{"compound": "AgCNS", "space_group": "Pnnm, orthorhombic", "system": "+0.75% equibiaxial strain in (001)", "method": "r2SCAN meta-GGA", "volume per atom [A^3/atom]": 20, "expt.": "unstrained AgCNS (Pnnm): volume 20.16 Å³/atom (diffraction)"}
{"compound": "ZrGe2O6", "space_group": "P-31m, trigonal", "method": "DFT-LDA", "volume per atom [A^3/atom]": 10}
{"compound": "YLiOSe", "space_group": "R3m, rhombohedral", "method": "GGA-PBEsol", "volume per atom [A^3/atom]": 17}
{"compound": "Pt2S2SeTe", "space_group": "Pm, monoclinic", "method": "optB88-vdW", "volume per atom [A^3/atom]": 22}
{"compound": "AuAgY2Te", "space_group": "P-6m2, hexagonal", "method": "WC", "volume per atom [A^3/atom]": 26}
{"compound": "CuPt-ordered AlGaAs2", "system": "under 0.5 GPa pressure", "method": "PET-OMAD-S (machine-learned potential)", "volume per atom [A^3/atom]": 23}
{"compound": "NbAs", "space_group": "I41md", "system": "-2.4% biaxial strain in the (100) plane", "method": "HSE06 hybrid DFT", "volume per atom [A^3/atom]": 17, "expt.": "unstrained NbAs (I41md): volume 17.39 Å³/atom (diffraction)"}
{"compound": "Pb2AuNi", "space_group": "P-3m1, trigonal", "method": "r2SCAN meta-GGA", "volume per atom [A^3/atom]": 22}
{"compound": "Mg3Mn2HgSe6", "space_group": "P3m1", "method": "GGA-PBEsol", "remark": "not the ground state", "volume per atom [A^3/atom]": 26}
{"compound": "InSc2YN4", "space_group": "Pmm2, orthorhombic", "system": "-1% equibiaxial strain in (010)", "method": "SevenNet-0 (machine-learned potential)", "volume per atom [A^3/atom]": 13}
{"compound": "In2CdSe2Te2", "space_group": "C2, monoclinic", "method": "PET-MAD-S 1.6 (machine-learned potential)", "volume per atom [A^3/atom]": 33}
{"compound": "AlIn4P5", "space_group": "I-4m2, tetragonal", "method": "r2SCAN meta-GGA", "volume per atom [A^3/atom]": 25}
{"compound": "LiCsTe", "space_group": "P-6m2, hexagonal", "method": "DFT-LDA", "volume per atom [A^3/atom]": 34}
{"compound": "In2Al3As3Bi2", "space_group": "Imm2", "method": "GGA-PBEsol", "volume per atom [A^3/atom]": 28}
{"compound": "In3Sc6CdMg2", "space_group": "C2/m, monoclinic", "method": "HSE06 hybrid DFT", "volume per atom [A^3/atom]": 22}
{"compound": "Mg4NiRh", "space_group": "Cmmm", "system": "-3% biaxial strain in the (010) plane", "method": "HISS", "volume per atom [A^3/atom]": 16}
{"compound": "ZnAu2Y3", "space_group": "P4/mmm, tetragonal", "method": "GGA-PBEsol", "volume per atom [A^3/atom]": 22}
{"compound": "half-Heusler PtTiGe", "space_group": "F-43m, cubic", "system": "under 6 GPa pressure", "method": "DFT-LDA", "volume per atom [A^3/atom]": 16}
{"compound": "Au5Ag", "space_group": "Cmmm", "system": "-0.5% uniaxial strain along [010]", "method": "GGA-PBEsol", "volume per atom [A^3/atom]": 17}
{"compound": "Bi4SeTe5", "space_group": "R-3m, rhombohedral", "system": "ε_[1-100] = -0.8%, uniaxial", "method": "rVV10", "volume per atom [A^3/atom]": 35}
{"compound": "Zn3Se2Te", "space_group": "Imm2, orthorhombic", "system": "+1.5% equibiaxial strain in (001)", "method": "GGA-PBEsol", "volume per atom [A^3/atom]": 24}
{"compound": "rhombohedral Sb", "space_group": "R-3m", "method": "PET-OMAD-S (machine-learned potential)", "volume per atom [A^3/atom]": 30, "expt.": "volume 30.14 Å³/atom (diffraction)"}
{"compound": "SnCaTe2", "space_group": "P4/mmm, tetragonal", "method": "OFR2", "volume per atom [A^3/atom]": 31}
{"compound": "Ti4TaV3C4", "space_group": "R3m", "method": "HSE06 hybrid DFT", "volume per atom [A^3/atom]": 12}
{"compound": "Al5Sr", "space_group": "F-43m, cubic", "method": "r2SCAN meta-GGA", "volume per atom [A^3/atom]": 21}
{"compound": "SnInCu2Ba", "space_group": "I-4m2, tetragonal", "method": "r2SCAN meta-GGA", "volume per atom [A^3/atom]": 24}
{"compound": "LuH2Se2Cl", "space_group": "P21/m, monoclinic", "method": "HSE06 hybrid DFT", "volume per atom [A^3/atom]": 22}
{"compound": "PbHgCa2", "space_group": "Fm-3m, cubic", "method": "GGA-PBEsol", "volume per atom [A^3/atom]": 27}
{"compound": "AlIn4As3Sb2", "space_group": "R3m, rhombohedral", "system": "-1.5% equibiaxial strain in (0001)", "method": "GGA-PBEsol", "volume per atom [A^3/atom]": 29}
{"compound": "Zn8Se3Te5", "space_group": "P3m1, trigonal", "method": "GGA-PBEsol", "volume per atom [A^3/atom]": 26}
{"compound": "PtRuMoW", "space_group": "Pmmm, orthorhombic", "method": "r2SCAN+SOC", "volume per atom [A^3/atom]": 15}
{"compound": "GaMo4GeC2", "space_group": "P-6m2, hexagonal", "method": "GGA-PBEsol", "volume per atom [A^3/atom]": 13}